DFT results

[GLLB-SC] Al3P2Sb (I-4m2, tetragonal), +1% strain applied along the [001] axis: calculated smallest direct gap = 2.055 eV
[GW (G₀W₀@PBE)] KGaAsH (P3m1, trigonal): calculated smallest direct gap = 1.716 eV
[GAM] NaLuSb2O6 (R3), on the lattice of NaLuBi2O6: calculated smallest direct gap = 1.769 eV
[DD-r²SCANH] yttrium tungsten nitride YWN3 (R3c, rhombohedral): calculated smallest direct gap = 2.505 eV
[AM05] strontium cadmium antimonide Sr2CdSb2 (Cmc2_1, orthorhombic), +1% uniaxial deformation along [001], cell otherwise fixed: calculated smallest direct gap = 0.682 eV
[HSE12] magnesium cadmium oxide MgCd3O4 (P-43m, cubic), -1.5% strain applied along the [110] axis: calculated smallest direct gap = 2.247 eV, energy relative to the unstrained cell = 0.839 meV/atom, uniaxial stress, positive in tension = -1.205 GPa
[HISS] BaPbWO6 (P312): calculated smallest direct gap = 3.322 eV
[HSE06] tin silicide SnSi5 (P3m1, trigonal), biaxial ε∥ = +1.5%, (0001) plane: calculated smallest direct gap = 0.958 eV, energy relative to the unstrained cell = 5.797 meV/atom, mean in-plane stress, positive in tension = 2.796 GPa
[r2SCAN] scandium gallium aluminum nitride ScGa2AlN4 (P3m1, trigonal): calculated smallest direct gap = 2.921 eV
[r²SCANh] zinc hafnium nitride ZnHfN2 (R-3m, rhombohedral): calculated smallest direct gap = 3.782 eV
[HISS] moganite (SiO2) (C2/c, monoclinic), (010) plane strained biaxially by +1.5%, remaining dimensions unchanged: calculated smallest direct gap = 8.953 eV [observed: unstrained SiO2 (P42/mnm): optical gap 8.75 eV (single crystal, 290 K, optical absorption threshold)]
[TASK] indium gallium nitride InGa5N6 (P3m1, trigonal): calculated smallest direct gap = 1.565 eV